Calculated properties

Calculations on Co2Ni2GeSi3 [Pm] with GFN1-xTB (tight binding) yield a lowest optical phonon at the zone centre (negative if imaginary) of 100.0 cm⁻¹.
Calculations on Ag5PS4Cl2 [Amm2] (-1.6% biaxial strain in the (010) plane) with LDA yield an electron effective mass of 0.22 m_e.
Calculations on Pt2In3Ga [P-4m2] (at 1.5 GPa) with PBE yield a lattice constant a of 4.466 Å, a lattice constant c of 6.361 Å, a density of 10.53 g/cm³, a mean distance to the nearest neighbour of 2.727 Å, a shortest distance from Pt to its first shell of neighbours of 2.696 Å and a longest distance from Pt to its first shell of neighbours of 2.788 Å.
With rev-vdW-DF2, we obtain for InBr [Cmcm] (uniaxial [100] strain of -2%) a lattice constant a of 4.419 Å, a lattice constant b of 12.36 Å, a lattice constant c of 4.690 Å, a density of 5.047 g/cm³, a mean distance to the nearest neighbour of 3.040 Å and a shortest distance from In to its first shell of neighbours of 3.040 Å. As measured, InBr (Cmcm) has a = 4.46, b = 12.39, c = 4.73 Å (diffraction, on the paper's own axes). As measured, unstrained InBr (orthorhombic, Cmcm) has a density of 4.96 g/cm³ (298 K).
With SevenNet-0 (machine-learned potential), we obtain for EuYbMg4Bi4 [C2/m] a lowest optical phonon at the zone centre (negative if imaginary) of 23.84 cm⁻¹.
Calculations on NbMoCSi [P3m1] (P3m1 atomic arrangement with 57% mixed pairs) with r²SCAN yield a density of 7.197 g/cm³, a mean distance to the nearest neighbour of 2.295 Å, a lattice constant a of 6.000 Å and a lattice constant c of 6.777 Å.
With r²SCAN, we obtain for Nb4AsP3 [Cc] (Cc atomic arrangement with 50% mixed pairs) (remark: doubtful: it includes the strain energy of another functional's geometry) a formation energy of -1.02 eV/atom.
With MACE-MPA-0 (machine-learned potential), we obtain for CoNiGeSi [Pm] a volume of 12.6 Å³/atom.
Calculations on PbCdTe2 [P3m1] with PET-OMat-S (machine-learned potential) yield a lowest optical phonon at the zone centre (negative if imaginary) of 16.68 cm⁻¹.
With PET-OMat-S (machine-learned potential), we obtain for monoclinic WO3 [P2_1/c] ((001) in-plane biaxial strain of +1.5%) (remark: doubtful) an energy relative to the unstrained cell of 8.124 meV/atom and a mean in-plane stress, positive in tension of 5.421 GPa.
With LDA, we obtain for AlTaSe4 [P-6m2] (at 1.5 GPa) a density of states within about 0.4 eV of the Fermi level of 0.668 states/eV per atom.
With HSE03, we obtain for a sheet of MoSe2 (-2.4% uniaxial strain in its plane, at right angles to a shortest lattice vector) a calculated smallest direct gap of 2.012 eV.
With PBEsol, we obtain for NiCu3 [Cmmm] (-1.2% biaxial strain in the (100) plane) a longest distance from Cu to its first shell of neighbours of 2.537 Å and a strain normal to the (100) plane of 1.173 %.
Calculations on Sc2O3 [R-3c] (uniaxial [1-100] strain of -3%) with PET-OMat-S (machine-learned potential) yield an energy relative to the unstrained cell of 7.401 meV/atom and a uniaxial stress, positive in tension of -6.568 GPa.
Calculations on tetragonal AgI [P4/nmm] with r2SCAN+D3(BJ) (remark: without LO-TO splitting) yield a highest zone-center phonon of 122 cm-1. When AgI (P63mc) is measured, the highest zone-centre phonon is 112 cm⁻¹ (nanostructure, Raman scattering).
Calculations on SiSSe [P3m1] with rVV10 yield a volume of 20.5 Å³/atom.
With PET-OMat-S (machine-learned potential), we obtain for GaAlPSb [Pm] a volume of 25.1 Å³/atom.
With MACE-MPA-0 (machine-learned potential), we obtain for VIr2NbO8 [Imm2] (remark: doubtful: it relaxed to a cell whose proportions differ from the given one's by over 8%) a shear modulus (Hill average) of 65.42 GPa, a Young's modulus (Hill average) of 178.9 GPa, a Poisson's ratio (Hill average) of 0.368, a longitudinal speed of sound in a polycrystal of 6.230 km/s, a transverse speed of sound in a polycrystal of 2.851 km/s and an elastic Debye temperature of 426.5 K.
Calculations on CdZnS2 [P-4m2] with PBEsol yield a bulk modulus of 70 GPa.
With PBE, we obtain for HfNb2CN2 [P-3m1] (remark: doubtful: it includes the strain energy of another functional's geometry) a formation energy of -1.12 eV/atom.
With LDA, we obtain for BaCaHf2O6 [P4mm] (P4mm atomic arrangement with 67% mixed pairs) a hole mass (harmonic mean over directions) of 1.660 m_e, a highest zone-centre vibration of the computed cell of 854.9 cm⁻¹ and an energy relative to the I4mm order of 0.045 meV/atom.
With PBE, we obtain for PdHgP4 [Pc] (remark: doubtful: it includes the strain energy of another functional's geometry) a formation energy of -0.04 eV/atom.
With PBEsol, we obtain for AgBO2 [P21/c] a volume of 11.3 Å³/atom.
Calculations on CsCl-type CsAu [Pm-3m] (at 4 GPa) with B3LYP yield a calculated smallest direct gap of 1.818 eV.
With HSE06, we obtain for half-Heusler GdPtBi a magnetic moment of 2.34 μB/atom. Experimentally, it has a saturation moment per atom of 2.167 μB (single crystal, in a saturating field, 1.4 K, high-field magnetisation).
With PBE, we obtain for K2CdSiSe4 [I-4] (remark: doubtful) a hole mass (harmonic mean over directions) of 1.842 m_e.
Calculations on SnSiGe2 [I-42d] (+1.5% biaxial strain in the (001) plane) with PBEsol yield a lattice constant a of 5.911 Å, a lattice constant c of 11.41 Å, a density of 4.868 g/cm³, a mean distance to the nearest neighbour of 2.477 Å, a shortest distance from Sn to its first shell of neighbours of 2.651 Å and a longest distance from Sn to its first shell of neighbours of 2.651 Å.
With PBE, we obtain for InB3N4 [P-6m2] a volume of 11.3 Å³/atom.
Calculations on CdSnO3 [C2/m] with PBE yield a shortest distance from Sn to another atom of 1.983 Å.
With MACE-MPA-0 (machine-learned potential), we obtain for mikasaite (Fe2S3O12) ((0001) in-plane biaxial strain of -2%) a volume of 13.3 Å³/atom. In the lab, unstrained Fe2S3O12 (R-3) shows a volume of 12.77 Å³/atom (diffraction).
Calculations on Ga3AlN2P2 [P3m1] with PBEsol yield a volume of 15.2 Å³/atom.
With PBE, we obtain for PtSTe [F-43m] a volume of 25.9 Å³/atom.